1. Co2MnO5(OH) (Pmn2_1, no. 31): r²SCAN (remark: the magnetic order is undecided) net spin moment 0.00 μB per atom
2. Ag2TiSnO6 (P2/m, no. 10): r2SCAN+rVV10 net spin moment 0.00 μB per atom
3. YGa4N5 (R3m, no. 160): r²SCAN net spin moment 0.00 μB per atom
4. NiMnTi2N4 (I-4m2): r²SCAN net spin moment 0.00 μB per atom
5. Ga2B (P-1): r²SCAN net spin moment 0.00 μB per atom
6. GaMoO2 (P-1, no. 2): r²SCAN net spin moment 0.00 μB per atom
7. Hf2MnCo (Fm-3m): r²SCAN net spin moment 0.00 μB per atom
8. ordered In0.5Al1.5O3 (Pbca, no. 61): r²SCAN net spin moment 0.00 μB per atom
9. HfMoO4 (P2_1/c, no. 14): r2SCAN+U net spin moment 0.00 μB per atom
10. Ru2WO6 (P21/c): r²SCAN (remark: the magnetic order is undecided) net spin moment 0.00 μB per atom
11. CoThCl6 (P2_1/c, no. 14): r2SCAN+U+rVV10 net spin moment 0.00 μB per atom
12. LiCuMn3Se4 (P-43m): r²SCAN net spin moment 0.00 μB per atom
13. Fe21Al9O40 (C2, no. 5): r2SCAN+U net spin moment 1.21 μB per atom
14. Zr3Os3AlSi2 (P-62m, no. 189): r²SCAN net spin moment 0.00 μB per atom
15. SrC2 (P2/c, no. 13): r²SCAN net spin moment 0.00 μB per atom
16. Sr3PbSe4 (I4/mmm, no. 139): r2SCAN+rVV10 net spin moment 0.00 μB per atom
17. Ca2LuY2Co5C5 (P42/mmc): r²SCAN net spin moment 0.00 μB per atom
18. Zn4HfN4 (Pnma, no. 62): r²SCAN net spin moment 0.00 μB per atom
19. MnGe2 (I4/mcm, no. 140): r²SCAN net spin moment 0.00 μB per atom
20. Na4CdO3 (P2_1/c, no. 14): r2SCAN+rVV10 net spin moment 0.00 μB per atom
21. Fe2As (P4/nmm): r2SCAN+rVV10 net spin moment 0.00 μB per atom
22. Na3FeMo2O9 (R3m, no. 160): r2SCAN+U net spin moment 0.00 μB per atom
23. ScIn3O6 (R-3, no. 148): r²SCAN net spin moment 0.00 μB per atom
24. MnAl3Ge (P2_1, no. 4): r²SCAN net spin moment 0.00 μB per atom
25. Mn5Pd4Ga3 (P4/mmm): r²SCAN net spin moment 0.17 μB per atom
26. Zn3O2(CO3) (Pbam, no. 55): r2SCAN+rVV10 net spin moment 0.00 μB per atom
27. HfTi2Ge3F18 (P-1): r²SCAN net spin moment 0.00 μB per atom
28. NbCo (Pm-3m): r²SCAN net spin moment 0.93 μB per atom
29. La2NiMnO6 (R-3, no. 148): r2SCAN+U net spin moment 0.17 μB per atom [experiment: La2NiMnO6 (cation-ordered double perovskite, P21/c): saturation moment per atom = 0.45 μB (powder, 5 K, magnetometry)]
30. WMoS8 (P1): r2SCAN+rVV10 net spin moment 0.00 μB per atom
31. Co2PdTe2 (I4/mmm, no. 139): r²SCAN (remark: the magnetic order is undecided) net spin moment 0.00 μB per atom
32. Sm16AsS15 (Pmmm): r²SCAN (remark: 4f moments left out) net spin moment 0.00 μB per atom